First-principles data

NaCuC<sub>2</sub> in P4/mmm, No. 123 by r²SCANh => calculated smallest valence-to-conduction band separation at the same k-point 1.87 eV, ρ 2.68 g cm⁻³, E<sub>hull</sub> (compound itself excluded from the hull) 275 meV/atom
Na<sub>2</sub>LiDyCl<sub>6</sub> in R3, No. 146 by r²SCAN+rVV10 (remark: 4f levels left out) => calculated smallest valence-to-conduction band separation at the same k-point 6.00 eV
BiCs2F6K in I4/m by DFT-HSE06 => calculated smallest valence-to-conduction band separation at the same k-point 6.50 eV
CsI<sub>4</sub> in I4/mmm, No. 139 by DFT-HSE06 => calculated smallest valence-to-conduction band separation at the same k-point 1.27 eV
LaBiOS2 in P4/nmm by DFT-HSE06 => calculated smallest valence-to-conduction band separation at the same k-point 1.21 eV [expt.: band gap = 1.1 eV (layered BiS2-type, ceramic, 300 K, ultraviolet photoemission)]
RbOH in Ima2, No. 46 by DFT-r2SCAN => calculated smallest valence-to-conduction band separation at the same k-point 4.72 eV
CuNbF<sub>6</sub> in R-3, No. 148 by B3LYP => calculated smallest valence-to-conduction band separation at the same k-point 2.70 eV, ρ 3.11 g cm⁻³
Zn3VSiN5 in P21 by DFT-HSE06 => calculated smallest valence-to-conduction band separation at the same k-point 3.45 eV